Calculated properties

Calculations on ScTaO$_{4}$ (space group Cmmm, No. 65) (in the AlTaO$_{4}$ lattice) with HSE06 yield a calculated smallest direct gap of 4.227 eV.
Calculations on Pb$_{2}$HfSnO$_{6}$ (space group Pmm2, No. 25) with GGA-PBE yield a calculated smallest direct gap of 2.244 eV.
With PBE0, we obtain for Sn$_{7}$Si (space group P3m1, No. 156) (+0.75% isotropic strain within the (10$\bar{1}$0) plane) (remark: doubtful: the step to a band edge, which was taken from another method's bands, may not hold here) a calculated smallest direct gap of 0.306 eV.
Calculations on monoclinic ZrO$_{2}$ (space group P2$_{1}$/c, No. 14) with GW (G0W0@PBE) yield a calculated smallest direct gap of 5.168 eV. In the lab, it shows a smallest direct gap of 5.3 eV (monoclinic, electron energy loss spectroscopy).
Calculations on LuAl3O6 (space group R3) (on the lattice of GaAl3O6) with MS2 yield a calculated smallest direct gap of 6.162 eV.
Calculations on Ge2SnTiO6 (space group P4/mmm) with HSE06 yield a calculated smallest direct gap of 3.152 eV.
With HSE06@PBE, we obtain for Ba2BiTaO6 (space group Pmm2) a calculated smallest direct gap of 3.362 eV. In the lab, Ba2BiTaO6 (R-3) shows a band gap of 3.2 eV (film, 40 nm, optical absorption).
Calculations on InAl2N3 (space group P63mc) with GGA-PBE yield a calculated smallest direct gap of 1.211 eV.